B2 CoAl, uniaxially strained by +2.25% along [110] | EAM (force field) (remark: without LO-TO splitting) | highest Γ-point phonon frequency: 387 1/cm
matlockite-type CaFCl | PBEsol (remark: doubtful) | directionally averaged hole effective mass (harmonic mean): 1.419 mₑ
tetragonal ordered AlP0.5As0.5 in #115, (001) in-plane biaxial strain of +2%, no out-of-plane cell relaxation | PBEsol | avg. NN distance r_NN: 2.431 angstrom | shortest As–neighbor distance in the first coordination shell: 2.473 angstrom | longest As–neighbour distance in the first coordination sphere: 2.473 angstrom
defect chalcopyrite HgAl2Te4 | PET-MAD-S 1.6 (machine-learned potential) | bulk modulus B_0: 30 GPa
cubic Ba3CdF8 in #221 | PET-OMAD-S (machine-learned potential) | Debye temperature Θ_D from the average sound velocity: 254.6 K
AuCu3-type YPt3, -1% biaxial strain parallel to (001) | PBE | DOS near E_F (about ±0.2 eV): 0.719 states/eV per atom | average v_F: 3.926 10⁵ m/s | total energy per atom referenced to zero strain: 2.676 meV per atom | mean biaxial stress (tension positive): -2.553 GPa
hexagonal RuAl in #194 | LDA | mean atomic volume: 13.5 Å³/atom; vs experiment: RuAl (Pm-3m): volume = 13.39 Å³/atom (diffraction)
tetragonal TaP in #109 | PBE (remark: without LO-TO splitting) | highest Γ-point phonon frequency: 401 1/cm; vs experiment: highest zone-centre phonon = 411 cm⁻¹ (single crystal, Raman at room temperature)
tetragonal ordered Sc0.75Ga0.25N in #139 | PBEsol | VRH shear modulus G: 145.4 GPa | Young's modulus (Voigt–Reuss–Hill average): 354.6 GPa | C11: 381.2 GPa | C12: 114.0 GPa | C13: 132.6 GPa
monoclinic SiO2 in #9, at 3 GPa | Vashishta (force field) | mean atomic volume: 13.1 Å³/atom; vs experiment: SiO2 (Cc) at ambient pressure: volume = 14.74 Å³/atom (diffraction)
delafossite ScCuO2 in #166, +3% biaxial strain parallel to (10-10) | PET-MAD-S 1.6 (machine-learned potential) | mean atomic volume: 13.2 Å³/atom; vs experiment: unstrained ScCuO2 (R-3m): volume = 12.75 Å³/atom (diffraction)
beta-LiAl in Fd-3m, -1% uniaxial strain along [110] | PBEsol | λ: 0.273 | average distance an electron travels between collisions at 300 K: 12.27 nm
ZrP2 in P6/mmm | r2SCAN | DOS near E_F (about ±0.2 eV): 0.547 states/eV per atom | average v_F: 7.764 10⁵ m/s | Drude plasma energy ħω_p averaged over directions: 8.121 eV | in-plane Drude plasma frequency: 8.890 eV | Drude ħω_p (c-axis component): 6.307 eV | ρ_0λ averaged over transport directions: 7.110 10⁻¹⁶ Ω m²
rhombohedral CdGeN2 in #166 | PBE+rVV10L+U | calculated energy gap: 0.36 eV
rhombohedral SrHgO2 in #166 | PBEsol | bulk modulus B_0: 62 GPa
hexagonal ordered Ta0.5Nb0.5C in #187 | r2SCAN | mean atomic volume: 13.1 Å³/atom